Computed values

* ZnAlBS$_{4}$ in #82: DFT-LDA (remark: without LO-TO splitting) top zone-centre optical mode 674 cm-1
* strontium magnesium tungstate (Sr$_{2}$MgWO$_{6}$) in #2: r2SCAN meta-GGA (remark: without LO-TO splitting) top zone-centre optical mode 853 cm-1; vs experiment: Sr2MgWO6 (I4/m): highest zone-centre phonon = 857 cm⁻¹ (powder, Raman)
* ZrZnAl$_{2}$ in #123: PET-OMat-S (machine-learned potential) (remark: without LO-TO splitting) top zone-centre optical mode 318 cm-1
* Y$_{2}$CuSn in #123: r2SCAN meta-GGA (remark: without LO-TO splitting) top zone-centre optical mode 198 cm-1
* Y2ScInN4 in Pmmm: MACE-MPA-0+D3(BJ) (machine-learned potential) (remark: without LO-TO splitting) top zone-centre optical mode 582 cm-1
* BeHgZn2Te4 (beryllium mercury zinc telluride) in I-4: r2SCAN meta-GGA (remark: without LO-TO splitting) top zone-centre optical mode 408 cm-1
* Sr$_{2}$CuSi in #160: MACE-MPA-0 (machine-learned potential) (remark: without LO-TO splitting) top zone-centre optical mode 187 cm-1
* ZrSnPt3Se10 in P3m1: r²SCAN+D3(BJ) (remark: without LO-TO splitting) top zone-centre optical mode 268 cm-1
* In$_{3}$Al$_{3}$P$_{5}$As in #156: PET-OMAD-S (machine-learned potential) (remark: without LO-TO splitting) top zone-centre optical mode 432 cm-1
* RbSr$_{2}$TaO$_{5}$ in #71: HSE06 hybrid DFT (remark: without LO-TO splitting) top zone-centre optical mode 718 cm-1
* MgIr$_{2}$ in #227: DFT (PBEsol) (remark: without LO-TO splitting) top zone-centre optical mode 277 cm-1
* Ta2AlCo5 in C222, +1.2% uniaxial strain along [100]: MACE-MPA-0 (machine-learned potential) (remark: without LO-TO splitting) top zone-centre optical mode 322 cm-1